First-principles data

* PdSe (palladium monoselenide) (space group P63mc): PBEsol near-Fermi-level density of states (DOS, window half-width ≈ 0.2 eV) 0.847 states/eV per atom, average Fermi velocity 4.667 10⁵ m/s, relative energy E_rel (reference: P42/m structure) 246.0 meV/atom
* NbIrCoNi (space group Pmmm): PET-OMat-S (machine-learned potential) (remark: without LO-TO splitting) ω_max(Γ) 240 cm-1
* Li3SrAlTe4 (space group P-43m), biaxial ε∥ = -1%, (001) plane: HSEsol theoretical bandgap 2.16 eV
* ordered Hf0.5Zr0.5O2 (space group P-4m2), biaxial ε∥ = +1.6%, (001) plane: PBE mean atomic volume 11.7 Å3/atom
* wurtzite gallium monophosphide, -2.4% uniaxial deformation along [0001]: PBEsol (remark: doubtful) static relative permittivity 12.2 [experiment: unstrained GaP (zincblende, F-43m): static permittivity = 11.1 (300 K)]
* BaSrGa10 (space group P6/mmm): PET-OMAD-S (machine-learned potential) modulus of rigidity (Hill average) 14.83 GPa, isotropic Young's modulus in the Voigt–Reuss–Hill (VRH) scheme 40.37 GPa, elastic stiffness constant C11 66.31 GPa, elastic stiffness constant C12 33.63 GPa, elastic stiffness constant C13 39.65 GPa, elastic stiffness constant C33 83.47 GPa
* KLi6BiO6 (space group R-3m): PBE harmonic mean of the directional hole effective masses 1.727 m0
* BaPbTi2O6 (space group Pmm2): MACE-MPA-0 (machine-learned potential) (remark: doubtful: it relaxed to a cell whose proportions differ from the given one's by over 8%) mean atomic volume 13.9 Å3/atom
* K3Sb (tripotassium antimonide) (space group P63/mmc): vdW-DF2 mean atomic volume 44.2 Å3/atom [experiment: volume = 42.02 Å³/atom (diffraction)]
* RbSb2 (space group Fd-3m): PBEsol+D3(BJ) (remark: doubtful) near-Fermi-level density of states (DOS, window half-width ≈ 0.2 eV) 0.893 states/eV per atom
* TiMoHf2 (space group Fm-3m): r2SCAN (remark: doubtful: it includes the strain energy of another functional's geometry) enthalpy of formation 0.07 eV atom⁻¹
* PbSrTi2O6 (space group P4/mmm), at 10 GPa: r2SCAN lattice parameter along the a axis 5.466 Å, c lattice constant 3.867 Å, density ρ 6.994 g/cm³, mean NN distance 2.091 Å, d_min(Sr–first shell) 2.718 Å, first-shell Sr bond distance (max.) 2.733 Å
* ordered Si2.5Ge0.5N4 (space group Pm), +2.4% uniaxial deformation along [010]: PBEsol mean atomic volume 10.9 Å3/atom
* HfZn3 (space group Pm-3m): LDA bulk modulus B0 133 GPa
* Ti2HfCN2 (space group P3m1): PBEsol (remark: doubtful: it includes the strain energy of another functional's geometry) enthalpy of formation -1.60 eV atom⁻¹
* C54 titanium disilicide, biaxial ε∥ = +1%, (001) plane: PBE mean atomic volume 14.4 Å3/atom [experiment: unstrained TiSi2 (Fddd): volume = 14.14 Å³/atom (diffraction)]
* cubic Ag2O (space group Pn-3m), -1.6% biaxial strain in the (001) plane: MACE-MPA-0+D3(BJ) (machine-learned potential) mean atomic volume 18.0 Å3/atom [experiment: unstrained Ag2O (Pn-3m): volume = 17.50 Å³/atom (diffraction)]
* Pd2GeSi (space group P21/m), +0.75% biaxial strain in the (010) plane: PBEsol near-Fermi-level density of states (DOS, window half-width ≈ 0.2 eV) 0.267 states/eV per atom, energy relative to the unstrained structure 0.423 meV/atom, half-trace of the in-plane stress tensor (compression negative) 0.586 GPa
* δ′-NbN (space group P63/mmc), started as P63/mmc (form 2): LDA (remark: doubtful: it includes the strain energy of another functional's geometry) energy per atom referenced to form 1 in space group P63/mmc -174.1 meV/atom
* LaYO3 (space group P-3m1), -1.5% biaxial strain in the (0001) plane: PBE0@PBE theoretical bandgap 6.57 eV
* ordered In0.5Al1.5O3 (space group R3): SevenNet-0+D3(BJ) (machine-learned potential) elastic stiffness constant C44 91.08 GPa, Poisson's ratio (Voigt–Reuss–Hill average) 0.284, polycrystalline P-wave velocity 8.130 km/s, polycrystalline transverse sound velocity 4.463 km/s, θD from the mean sound velocity 699.0 K
* Al2Cu (space group P4/mmm): AM05 near-Fermi-level density of states (DOS, window half-width ≈ 0.2 eV) 0.296 states/eV per atom, relative energy E_rel (reference: Fm-3m structure) 137.6 meV/atom
* YAlO3 (yttrium monoaluminate) (space group R-3c), -1.2% uniaxial deformation along [0001]: HSE06@PBE theoretical bandgap 7.02 eV
* HfTi2W3N6 (space group P3m1): PET-OMat-S (machine-learned potential) bulk modulus B0 310 GPa
* Ga2O3 (gallium sesquioxide) (space group R3m): SevenNet-l3i5+D3(BJ) (machine-learned potential) frequency of the lowest Γ-point optical mode (negative values denote imaginary frequencies) 121.2 cm-1
* In7PAs6 (space group R3): PET-MAD-S 1.6 (machine-learned potential) mean atomic volume 28.0 Å3/atom
* Ge2InSbTe5 (space group P3m1), +1% uniaxial deformation along [11-20]: rev-vdW-DF2 near-Fermi-level density of states (DOS, window half-width ≈ 0.2 eV) 0.330 states/eV per atom, energy relative to the unstrained structure 0.344 meV/atom, uniaxial stress (tension positive) 0.398 GPa
* stannite-type Cu2CdSnTe4, pressure: 1.5 GPa: HSE06 theoretical Eg^dir 0.694 eV
* KLaHfNbO6 (space group F-43m), at 2.5 GPa: r2SCAN theoretical bandgap 0.00 eV
* ordered MoSe1.5Te0.5 (space group P3m1), biaxial ε∥ = +0.5%, (0001) plane: r2SCAN harmonic mean of the directional hole effective masses 1.011 m0
* rock-salt lanthanum monoantimonide (space group Fm-3m): PET-OMat-S (machine-learned potential) mean atomic volume 35.1 Å3/atom [experiment: volume = 34.17 Å³/atom (diffraction)]
* ordered Y3Sc0.5Al0.5N4 (space group C2/m), -1% uniaxial deformation along [001]: PBEsol first-shell Al bond distance (max.) 2.261 Å, avg. transverse strain εT 0.240 %